First-principles data

HgPbF6 (space group R-3) / r2SCAN+rVV10 / average volume per atom 15 A^3/atom
BeMnSb (space group R3m) / r2SCAN meta-GGA / average volume per atom 17 A^3/atom
BePtZr (space group P-62m) / r2SCAN meta-GGA / average volume per atom 15 A^3/atom
CeCdV2O8 (space group I-4m2) / r2SCAN meta-GGA / average volume per atom 13 A^3/atom
CsCO2N4 (space group P-1) / r2SCAN meta-GGA / average volume per atom 15 A^3/atom; vs observed: volume = 15.01 Å³/atom (153 K, diffraction)
Ti2Mg2K3F13 (space group Amm2) / r2SCAN+U / average volume per atom 15 A^3/atom
Zn3Yb2Ge3 (space group C2/m) / r2SCAN meta-GGA / average volume per atom 19 A^3/atom
PrSbTe (space group I4/mmm) / GGA-PBE / average volume per atom 31 A^3/atom
CuK2As (space group Cmcm) / GGA-PBE / average volume per atom 29 A^3/atom
magnesium selenide (MgSe) (space group I-43m) / r2SCAN+rVV10 / average volume per atom 33 A^3/atom
lanthanum chromium triantimonide (LaCrSb3) (space group Pbcm) / GGA-PBE / average volume per atom 26 A^3/atom
ZnNd2BaS5 (space group I4/mcm) / r2SCANh / average volume per atom 24 A^3/atom; vs observed: volume = 23.24 Å³/atom (diffraction)